Calculated properties

According to GGA-PBE, Fe2GeSi [P21] (at a pressure of 1.5 GPa) has a calculated E_gap of 0.00 eV.
At the r²SCAN level, TaNiGa2 [I4/mmm] shows a calculated E_gap of 0.00 eV.
According to HSE06@PBE, SnGeO4 [Pmn21] ((001) biaxial strain, ε_∥ = -2.4%, ε_⊥ = 0) has a calculated E_gap of 3.02 eV.
At the LDA level, Mo2S3Te [P-6m2] (under biaxial strain of -1% in the (0001) plane) shows a calculated E_gap of 0.00 eV.
According to GGA-PBE, KRbCd2F6 [Fm-3m] (remark: doubtful) has a calculated E_gap of 3.06 eV.
In the lab, AgIO3 (Pca21) shows a band gap of 3.4 eV (approximate value). According to HSE06@PBE, AgIO3 [P63] has a calculated E_gap of 3.53 eV.
At the vdW-DF level, BiVO4 [P4/nbm] (+1.6% uniaxial strain along [100]) shows a calculated E_gap of 1.44 eV.
According to RPBE, ZrTaVSi6 [P2] has a calculated E_gap of 0.00 eV.
According to RPBE, Ni2AgCuAl2 [Amm2] has a calculated E_gap of 0.00 eV.
At the GGA-PBEsol level, a two-dimensional structure of PbBr2 (ε_biax = +2.4% in plane) shows a calculated E_gap of 2.51 eV.
According to HSE06@PBE, Li9P2N [R-3m] (under biaxial strain of -3% in the (10-10) plane) has a calculated E_gap of 1.67 eV.
Experimentally, GaN (P63mc) has a band gap of 3.45 eV (hexagonal). At the GW (G₀W₀@PBE) level, hexagonal GaN shows a calculated E_gap of 2.62 eV.
At the GW (G₀W₀@PBE) level, InAl5P6 [Pmm2] shows a calculated E_gap of 2.04 eV.
At the PW91 level, ScGaN2 [R-3m] shows a calculated E_gap of 1.45 eV.
According to PBE+rVV10L, In3B5N8 [P3m1] has a calculated E_gap of 0.00 eV.
At the GGA-PBEsol level, a sheet of GeBiSbTe4 shows a calculated E_gap of 0.34 eV.
According to GW (G₀W₀@PBE), C3Si [P-4m2] (under biaxial strain of +1% in the (001) plane) has a calculated E_gap of 2.31 eV.
Measurements on PbCl2 (orthorhombic, Pnma) find a band gap of 4.88 eV (298 K). At the HSE06@PBE level, PbCl2 [P42/mnm] shows a calculated E_gap of 3.95 eV.
According to r²SCAN, ScCu2InO4 [P-3m1] (under biaxial strain of -1% in the (0001) plane) has a calculated E_gap of 1.07 eV.
At the HSEsol level, Cd3Zn5S8 [P3m1] (+2% [1-100] uniaxial strain) shows a calculated E_gap of 2.18 eV.
Experiment gives unstrained Ga2PAs (alloy, F-43m) a band gap of 2.0 eV (300 K). According to GW (G₀W₀@PBE), CuAu-ordered Ga2PAs [P-4m2] ((001) biaxial strain, ε_∥ = +1%, ε_⊥ = 0) has a calculated E_gap of 1.11 eV.
According to HSEsol, Ca2CdH6 [I4/mmm] (in the unit cell of Ca2HgH6) has a calculated E_gap of 0.44 eV.
According to GGA-PBE, CdZnTe2 [R3m] has a calculated E_gap of 0.62 eV.
According to GGA-PBEsol, BaSrZrSnO6 [F-43m] has a calculated E_gap of 4.28 eV.
According to HSE06@PBE, B5AlN6 [R3] (+2% uniaxial deformation along [0001], cell otherwise fixed) has a calculated E_gap of 6.61 eV.
At the GGA-PBE level, LaMn4Zn8 [I4/mmm] (on the lattice of LaMn4Al8) shows a calculated E_gap of 0.00 eV.
At the r2SCAN+rVV10 level, SnZnSSe [Pmc21] shows a calculated E_gap of 0.51 eV.
At the PBE0@PBE level, a sheet of InGaSe2 (+0.75% biaxial strain in its plane) shows a calculated E_gap of 2.75 eV.
According to HSE06@PBE, LaPb2TaO6 [C2/m] has a calculated E_gap of 2.89 eV.
According to GGA-PBEsol, Sn2SiGeO8 [Immm] (under biaxial strain of -0.75% in the (001) plane) has a calculated E_gap of 1.61 eV.
According to vdW-DF-cx, Ge2SbGaTe5 [P3m1] (under biaxial strain of -0.5% in the (0001) plane) has a calculated E_gap of 0.00 eV.
At the r²SCAN level, Hf2Zr3O10 [I4/mmm] shows a calculated E_gap of 3.87 eV.